DFT results

Compound & Space group & Functional & Calculated band gap [eV] & experiment \\
\hline
AgTlPo & Pnma, no. 62 & HSE06 & 0.48 & - \\
calcium hydroxybromide & P6₃mc, no. 186 & r2SCAN+D3 & 5.29 & - \\
MgO & F-43m & r²SCAN & 4.33 & MgO (Fm-3m): band gap 8.0 eV (probably optical gap) \\
demicheleite-(I) (bismuth sulfide iodide) & Pnma, no. 62 & HSE06 with spin-orbit coupling & 1.67 & band gap 1.63 eV (band-edge photoluminescence peak at room temperature) \\
lithium copper indium selenide LiCuIn₂Se₄ & I4̄, no. 82 & r2SCAN+rVV10 & 0.83 & LiCuIn2Se4 (alloy, I-42d): band gap 1.5 eV \\
potassium lithium niobium oxide KLi₂NbO₄ & I4̄2m, no. 121 & HSE06 & 6.54 & - \\
hafnium titanium germanide HfTi₃Ge & I4/mmm, no. 139 & r²SCAN & 0.00 & - \\
CaCr2O4 & Fd-3m & PBE & 1.77 & - \\
K2Tl8Se5 & P1 & HSE06 & 0.78 & - \\
cesium cobalt oxide Cs₃Co₄O₈ & P4̄, no. 81 & r2SCAN+U & 1.44 & - \\
scandium indium sulfide ScInS₂ & R3̄m, no. 166 & HSE06 & 0.79 & - \\
RbMn₄AsS₃ & I4mm, no. 107 & HSE06 & 0.40 & - \\
bismuth tantalum oxide Bi₃TaO₇ & P1̄, no. 2 & DD-r2SCANH with spin-orbit coupling & 3.79 & - \\
SrGaSiH & P3m1, no. 156 & HSE06 & 0.96 & - \\
Cs4HgAs2 & R-3m & r2SCAN+rVV10 & 0.90 & - \\
KPF6 & Fm-3m & r2SCAN0 & 11.00 & - \\
LiCo4Se4 & Pmm2 & r²SCAN & 0.00 & - \\
RbNa₂SbS₄ & I4̄2m, no. 121 & r2SCAN+rVV10 & 2.73 & - \\
Zr6Co7Al16 & Fm-3m & r²SCAN & 0.00 & - \\
TaTe2Br6 & P-1 & HSE06 & 1.39 & - \\
BiCuP₂Se₆ & R3̄, no. 148 & HSE06 & 1.94 & BiCuP2Se6 (P-31c): band gap 1.2 eV (powder, 295 K, diffuse reflectance) \\
gadolinium bismuth iodide GdBiI₆ & R3̄, no. 148 & r2SCAN+rVV10 & 2.03 & - \\
KSi2N3 & C2/c & an optimally tuned hybrid & 6.10 & - \\
calcium copper zinc antimonide Ca₂CuZn₂Sb₃ & P6₃mc, no. 186 & HSE06 & 0.09 & - \\